First-principles data

Q: What does r²SCAN give for Cu2Ni3Co3Mn8 (space group Pm-3m, cubic)?
A: The atomic volume is 12.4 Å^3/atom.

Task: estimate the r²SCAN result for SnNi2Sr5 (space group I4/mcm, tetragonal).
Answer: atomic volume 32.6 Å^3/atom

Task: estimate the PBEsol result for Ni2UGe2 (space group I4/mmm, tetragonal).
Answer: atomic volume 15.4 Å^3/atom
Experimentally, it has a volume of 15.96 Å³/atom (diffraction).

Q: What does r²SCAN give for MnNaB2O5 (space group C2/c, monoclinic)?
A: The atomic volume is 10.4 Å^3/atom.

Q: What does PBE give for SnNi2Sc2Te (space group P-4m2, tetragonal)?
A: The atomic volume is 19.2 Å^3/atom.

Q: What does r²SCAN+U give for VLi2O3 (space group C2/m, monoclinic)?
A: The atomic volume is 8.5 Å^3/atom.

Q: What does r²SCAN give for Cu2Na4S3 (space group C2/m, monoclinic) (without spin polarization)?
A: The atomic volume is 23.1 Å^3/atom.

Q: What does r²SCAN give for V3N2 (space group R-3c)?
A: The atomic volume is 9.7 Å^3/atom.

Q: What does PBE give for Ir3Ca5O12 (space group P-62m, hexagonal)?
A: The atomic volume is 12.5 Å^3/atom.

Task: estimate the r²SCAN result for RuScMg2O6 (space group P1, triclinic).
Answer: atomic volume 10.7 Å^3/atom

Task: estimate the PBE result for HfK2Te3 (space group Cmc21, orthorhombic).
Answer: atomic volume 41.2 Å^3/atom

Task: estimate the r²SCAN+U result for Fe2LuO4 (space group P2/m, monoclinic).
Answer: atomic volume 12.3 Å^3/atom
As measured, Fe2LuO4 (R-3m) has a volume of 12.34 Å³/atom (diffraction).

Q: What does r²SCAN give for NaSiH3 (space group P63mc)?
A: The atomic volume is 17.8 Å^3/atom.

Task: estimate the r²SCAN+rVV10 result for Hg3TeBr6 (space group P1, triclinic).
Answer: atomic volume 33.7 Å^3/atom

Q: What does r²SCAN give for NiOsAl2 (space group Fm-3m)?
A: The atomic volume is 12.7 Å^3/atom.

Q: What does r²SCAN give for V2Ag2O7 (space group C2/m, monoclinic)?
A: The atomic volume is 14.7 Å^3/atom.

Task: estimate the r²SCAN result for β-ZnC2O4.
Answer: atomic volume 10.4 Å^3/atom

Q: What does PBE give for LaRbO2 (space group R-3m, rhombohedral)?
A: The atomic volume is 20.2 Å^3/atom.
Experiment gives it a volume of 19.82 Å³/atom (diffraction).

Task: estimate the r²SCAN+rVV10 result for SbF3 (space group Pm-3m, cubic).
Answer: atomic volume 21.1 Å^3/atom
In experiments on SbF3 (Ama2), the volume is 16.76 Å³/atom (diffraction).

Q: What does r²SCAN+U give for LiFe2Cl5 (space group I41/amd)?
A: The atomic volume is 24.6 Å^3/atom.

Task: estimate the r²SCAN result for beta-MgSO4.
Answer: atomic volume 11.4 Å^3/atom
In experiments on MgSO4 (Pnma), the volume is 11.35 Å³/atom (diffraction).

Q: What does r²SCAN give for Li2BaBeAs2 (space group I4/mmm) (no spin)?
A: The atomic volume is 23.2 Å^3/atom.

Q: What does r²SCAN give for BaMnCoSi2 (space group P4/nmm)?
A: The atomic volume is 20.2 Å^3/atom.

Task: estimate the r²SCANh result for AgLaOS (space group P4/nmm, tetragonal).
Answer: atomic volume 18.8 Å^3/atom
Experimentally, it has a volume of 18.53 Å³/atom (diffraction).

Q: What does r²SCAN give for Mo2CrB6 (space group P6/mmm)?
A: The atomic volume is 8.5 Å^3/atom.

Q: What does r²SCAN give for Mg3Li4B2 (space group P-6m2, hexagonal) (without spin polarization)?
A: The atomic volume is 17.1 Å^3/atom.

Task: estimate the r²SCAN+U result for Fe2NiO4 (space group Pmma, orthorhombic).
Answer: atomic volume 10.6 Å^3/atom

Q: What does r²SCAN+rVV10 give for ReI2Cl2 (space group Fdd2, orthorhombic)?
A: The atomic volume is 29.6 Å^3/atom.

Q: What does PBE give for ScSbO4 (space group P2/c, monoclinic)?
A: The atomic volume is 12.0 Å^3/atom.

Q: What does r²SCAN give for PmRh6BBi (space group F-43m, cubic)?
A: The atomic volume is 15.3 Å^3/atom.

Q: What does PBE give for InPdDy (space group P-62m, hexagonal)?
A: The atomic volume is 22.1 Å^3/atom.

Task: estimate the r²SCAN+rVV10 result for CsCuZrTe3 (space group Cmcm).
Answer: atomic volume 31.9 Å^3/atom